Simulation summary

- Ga2O3 [R-3]: DFT (PBEsol) arithmetic mean of the Voigt and Reuss shear moduli 86.14 GPa, VRH-averaged elastic modulus E 222.0 GPa, elastic tensor component C11 367.6 GPa, elastic tensor component C12 149.7 GPa, elastic tensor component C13 84.98 GPa; vs experimental value: Ga2O3 (β, C2/m): shear modulus = 88 GPa (Voigt average from measured single-crystal stiffnesses), Young's modulus = 228 GPa (Voigt average from measured single-crystal stiffnesses)
- Y₂AgGe (yttrium silver germanide) [Amm2]: DFT (r2SCAN) cell volume per atom 24.2 Å3/atom
- intermetallic Mo₆PtGa [Pm-3]: DFT (PBEsol) ΔHf -0.17 eV atom⁻¹
- 33R-SiC [R3m]: DFT (r2SCAN) (remark: without LO-TO splitting) ω_max(Γ) 967 1/cm; vs experimental value: SiC (3C (zinc blende), F-43m): highest zone-centre phonon = 797.5 cm⁻¹ (292 K, FTIR reflectance)
- intermetallic BaInAl [I4/mmm]: DFT (r2SCAN) calculated density 4.839 g/cm^3, average nearest-neighbour interatomic distance 3.124 Å, length of lattice vector a 4.704 Å, c-axis length 17.31 Å, average distance from the In site to its 4 nearest neighbors 2.943 Å
- Ta₂NbC₂Si [I4mm]: WC calculated energy band gap 0.00 eV
- Y3BiSe4F4 [P3m1]: r2SCAN+rVV10+SOC calculated energy band gap 1.76 eV
- ordered Ta₁.₅Nb₀.₅Ru₃ [Amm2]: PET-OMat-S (machine-learned potential) bulk elastic modulus 224 GPa
- Bi₄S₃SeTe₂ [R3m]: PET-MAD-S 1.6+D3(BJ) (machine-learned potential) ΔHf -0.40 eV atom⁻¹
- In₄AuSbAs₄ [Imm2]: DFT (PBEsol) cell volume per atom 28.4 Å3/atom
- GaAlN2 [R-3m], at 12 GPa: r2SCAN-L calculated energy band gap 3.02 eV
- wurtzite-derived Mg₂PN₃, +0.5% uniaxial strain parallel to [001]: hybrid DFT (HSE06) calculated Eg^dir 5.829 eV
- TaCo₂P₂ (tantalum cobalt phosphide) [P-3m1]: AM05 D(E) averaged from about 0.2 eV below to about 0.2 eV above EF 0.529 states/eV per atom
- intermetallic ZrRuAuZn [I-4m2]: DFT (r2SCAN) room-temperature resistivity 15.0 uOhm cm
- intermetallic Mn₅Al₂ [R-3m]: hybrid DFT (HSE06) (remark: doubtful) ΔHf 0.02 eV atom⁻¹
- BaMnAs (barium manganese arsenide) [P4/nmm]: SevenNet-0 (machine-learned potential) (remark: doubtful: it relaxed to a cell whose proportions differ from the given one's by over 8%) ΔHf -0.57 eV atom⁻¹
- YFe₂SiP [I4mm]: TM D(E) averaged from about 0.2 eV below to about 0.2 eV above EF 0.538 states/eV per atom
- SrMgC₂O₆ [R-3]: DFT (PBEsol) CBM effective mass 1.37 m0
- intermetallic Ca₂AgGa [Fm-3m]: SevenNet-0 (machine-learned potential) cell volume per atom 25.4 Å3/atom
- ZrSnSe₄ (zirconium tin selenide) [P2/m]: rVV10 cell volume per atom 27.1 Å3/atom
- intermetallic RuAu [P4/nmm]: DFT (r2SCAN) D(E) averaged from about 0.2 eV below to about 0.2 eV above EF 0.809 states/eV per atom, mean Fermi speed 4.198 10⁵ m/s, arithmetic mean of the Voigt and Reuss shear moduli 67.62 GPa, VRH-averaged elastic modulus E 182.2 GPa, elastic tensor component C11 370.8 GPa, elastic tensor component C12 116.4 GPa
- WMo₂STe₃Se₂ [Cm]: r2SCAN+rVV10 average distance between Se and its 3 nearest neighbours 2.532 Å, average distance between Te and its 3 nearest neighbours 2.719 Å
- Ca₂Au₂Ag₂Si₃Ge [C2]: DFT (r2SCAN) average distance between Ge and its 5 nearest neighbours 2.595 Å, average distance between Si and its 5 nearest neighbours 2.514 Å
- Si-III, under biaxial strain of -1.6% in the (001) plane: B1WC total energy per atom referenced to zero strain 6.779 meV atom⁻¹, half-trace of the in-plane stress tensor (compression negative) -3.760 GPa
- intermetallic Ni₂CuSn [I-4m2]: r2SCAN+rVV10 in-plane ρλ product 7.647 10⁻¹⁶ Ω m², ρ0λ along c 6.914 10⁻¹⁶ Ω m²
- AgHg₂GaTe₄ (silver mercury gallium telluride) [I-42m], under biaxial strain of +2.4% in the (001) plane: hybrid DFT (HSE06) cell volume per atom 33.6 Å3/atom
- ordered BeSe₀.₄Te₀.₆ [I-4m2]: hybrid DFT (HSE06) elastic tensor component C13 43.88 GPa, elastic tensor component C33 113.0 GPa, elastic tensor component C44 58.48 GPa, ν_VRH 0.212, aggregate compressional wave velocity VP 5.222 km/s, polycrystalline transverse sound velocity 3.156 km/s
- YFBr₂ [Immm]: HSE06+D3(BJ) calculated energy band gap 4.73 eV
- BeCdSSe [Pmc2₁]: DD-RSH-CAM calculated energy band gap 3.43 eV
- TiW₃B₄ (titanium tungsten boride) [Pmm2]: LAK D(E) averaged from about 0.2 eV below to about 0.2 eV above EF 0.314 states/eV per atom
- intermetallic Mg₂Ni [I4/mcm]: DFT (PBEsol) ΔHf -0.14 eV atom⁻¹; vs experimental value: Mg2Ni (hexagonal, P6222): formation enthalpy = -12.4 kcal/mol (298 K)
- intermetallic Pd₅Ag₂Cu [I4/mmm]: DFT (r2SCAN) (remark: doubtful) D(E) averaged from about 0.2 eV below to about 0.2 eV above EF 0.655 states/eV per atom